yttrium titanium oxide YTiO3 [P6_3/mmc, #194] by DFT-PBE → net magnetic moment μ 0.04 μB per atom [lab value: YTiO3 (Pnma): saturation moment per atom = 0.166 μB (single crystal)]
Fe2S2Se, sheet by DFT-PBE (remark: not the ground state; doubtful) → net magnetic moment μ 0.38 μB per atom
hcp Co, +2.4% biaxial strain in the (0001) plane, other dimensions held by DFT-PBEsol → net magnetic moment μ 1.61 μB per atom [lab value: unstrained Co (P63/mmc): saturation moment per atom = 1.7 μB (bulk)]
cubic Laves phase Co2Nb by LDA (VWN) → net magnetic moment μ 0.00 μB per atom
Ti-Nb-W-Co compound TiNbW2Co8 [P3m1, #156] by DFT-PBEsol → net magnetic moment μ 0.15 μB per atom
Cr2Nb2C3Si [P3m1], +0.5% biaxial strain in the (0001) plane by DFT (LDA) → net magnetic moment μ 0.14 μB per atom
strontium chromium molybdenum oxide Sr4Cr6MoO16 [C2, #5] by DFT (r2SCAN) → net magnetic moment μ 0.00 μB per atom
high-temperature V3O5 [C2/c], -2% biaxial strain in the (001) plane by DFT (LDA) → net magnetic moment μ 0.53 μB per atom
lanthanum iron aluminum oxide La3FeAl2O9 [P4/mmm, #123], -1.2% biaxial strain in the (001) plane by DFT-PBEsol → net magnetic moment μ 0.16 μB per atom
KCoF3 [P4/mmm] by DFT-PBEsol → net magnetic moment μ 0.00 μB per atom
Mn-Fe-Al compound MnFe2Al [R-3m, #166], -2% biaxial strain in the (11-20) plane by DFT (LDA) → net magnetic moment μ 0.00 μB per atom [lab value: unstrained MnFe2Al (Fm-3m): saturation moment per atom = 0.3425 μB (2 K, spontaneous magnetization)]
Mn-Fe-Co-Ni compound MnFe2CoNi8 [Pmm2, #25], -2.4% uniaxial strain along [010] by RPBE → net magnetic moment μ 1.32 μB per atom